Calculated properties

According to MACE-MPA-0+D3(BJ) (machine-learned potential), BaNCSI in P2_1/m has an average volume per atom of 27 Å^3/atom. According to PBE, the zirconium titanium silicide ZrTiSi2 in P2_1/m has an average volume per atom of 16 Å^3/atom. According to AM05, CsTlPb2Br6 in Pmn21 has an average volume per atom of 37 Å^3/atom. According to PET-OMat-S (machine-learned potential), Sn2SeS in P4/mmm has an average volume per atom of 26 Å^3/atom. At the PBEsol level, SnGeTe2 in Cm shows an average volume per atom of 28 Å^3/atom. According to PBE, L12 CuPd3 has an average volume per atom of 15 Å^3/atom. According to GFN1-xTB (tight binding), B2NP in R3m has an average volume per atom of 9 Å^3/atom. At the MACE-MPA-0 (machine-learned potential) level, Ge3SiO8 in P2/m shows an average volume per atom of 9 Å^3/atom. At the PBEsol level, the scandium cobalt silicide ScCo2Si2 in I4/mmm shows an average volume per atom of 13 Å^3/atom. At the PBE level, K2PbPBr in Cmmm (remark: doubtful: the k-mesh, or the interpolation on it, may be too coarse) shows an average volume per atom of 37 Å^3/atom. At the PBE level, Ge2SnSiO8 in P-1 shows an average volume per atom of 10 Å^3/atom. According to Stillinger-Weber (force field), CdHg3Se2Te2 in Cmm2 has an average volume per atom of 31 Å^3/atom. At the PET-MAD-S 1.6 (machine-learned potential) level, zinc silicon diphosphide (ZnSiP2) in R3m shows an average volume per atom of 19 Å^3/atom. According to MACE-MPA-0 (machine-learned potential), the titanium niobium oxide TiNbO4 in I-4m2 has an average volume per atom of 13 Å^3/atom. According to PBE, NbAsI in Cm has an average volume per atom of 26 Å^3/atom. At the PET-OMat-S+D3(BJ) (machine-learned potential) level, antimony sulfide bromide (SbSBr) in Pnma shows an average volume per atom of 26 Å^3/atom. When SbSBr (Pnma) is measured, the volume is 26.75 Å³/atom (diffraction). At the PET-OMAD-S (machine-learned potential) level, lithium gallium diselenide (LiGaSe2) in R3m shows an average volume per atom of 23 Å^3/atom. As measured, LiGaSe2 (Pna21) has a volume of 22.98 Å³/atom (diffraction). At the PET-MAD-S 1.6+D3(BJ) (machine-learned potential) level, Bi2Sb4Se6Te3 in C2/m shows an average volume per atom of 29 Å^3/atom. According to LDA, In4GaNAs4 in Imm2 has an average volume per atom of 24 Å^3/atom. According to GFN1-xTB (tight binding), SnSi2Ge3 in P1 has an average volume per atom of 24 Å^3/atom. According to PBEsol, the K-In-Al compound K2InAl in I-4m2 has an average volume per atom of 29 Å^3/atom. At the MACE-MPA-0 (machine-learned potential) level, the indium gallium scandium oxide InGa2ScO6 in Cm (remark: doubtful: it relaxed to a cell whose proportions differ from the given one's by over 8%) shows an average volume per atom of 12 Å^3/atom. At the PET-OMAD-S+D3(BJ) (machine-learned potential) level, SnSSe in P2/m shows an average volume per atom of 22 Å^3/atom. According to SevenNet-0+D3(BJ) (machine-learned potential), alumotantite (aluminum orthotantalate) has an average volume per atom of 10 Å^3/atom. Experiment gives AlTaO4 (Pbcn) a volume of 10.06 Å³/atom (diffraction). At the GFN1-xTB (tight binding) level, Si6SnGe5 in P31m shows an average volume per atom of 24 Å^3/atom. At the PBE level, Ti2CN in R-3m shows an average volume per atom of 10 Å^3/atom. At the PBEsol level, coloradoite (mercury(II) telluride) shows an average volume per atom of 34 Å^3/atom. Experiment gives it a volume of 33.50 Å³/atom (diffraction). According to PBE, MgZnGe2O6 in Cm has an average volume per atom of 12 Å^3/atom. At the PET-OMat-S (machine-learned potential) level, Mo3WGe4Si4 in I4mm shows an average volume per atom of 14 Å^3/atom. At the SevenNet-0 (machine-learned potential) level, CoNi in R-3m shows an average volume per atom of 11 Å^3/atom. According to PBEsol, SnSiGeN4 in P21/m has an average volume per atom of 13 Å^3/atom. According to MEAM (force field), 9R elemental lithium has an average volume per atom of 21 Å^3/atom. Experimentally, it has a volume of 21.06 Å³/atom (20 K, diffraction).